Simulation summary

formula  symmetry  system  theory  ionization energy [eV]  experimental value
BaTe2  I4/mcm  (112) surface  r²SCAN  4.01  -
hafnium titanate (HfTiO4)  No. 18  (102) surface plane  r²SCAN  7.84  -
MgBeSi2P4  No. 82  (100) surface plane  r²SCAN+rVV10  5.03  -
Sr2SF2  No. 164  (01-11) surface plane  r²SCAN  4.79  -
AgBi5S8  No. 12  (31-2) surface plane  r²SCAN  4.73  -
SiI2Br  No. 12  (001) surface plane  r²SCAN+rVV10  6.76  -
RbIrS2  R-3m  (10-14) surface  r²SCAN  3.42  -
ZnGaAlO4  No. 74  (001) surface plane  r²SCAN  6.58  -
GeSbSe  C2/m  (100) surface  r²SCAN+rVV10  4.77  -
Ba3Nb2O2(PO4)4  No. 2  (001) surface plane  r²SCAN+rVV10  6.60  -
niobium trisulphide-I  -  (001) surface plane  r²SCAN+rVV10  5.08  -
cubic gallium monophosphide  -  (110) surface plane  r²SCAN  5.54  ionisation energy = 6.01 eV ((110) face)
MgHgZn2Te4  No. 121  (102) surface plane  r²SCAN+rVV10  5.50  -
HgZnSe2  No. 160  (11-20) surface plane  r²SCAN+rVV10  5.63  -
yttrium triiodide (YI3)  No. 148  (0001) surface plane  r²SCAN+rVV10  6.79  -
Y2SeS2  No. 62  (100) surface plane  r²SCAN+rVV10  5.80  -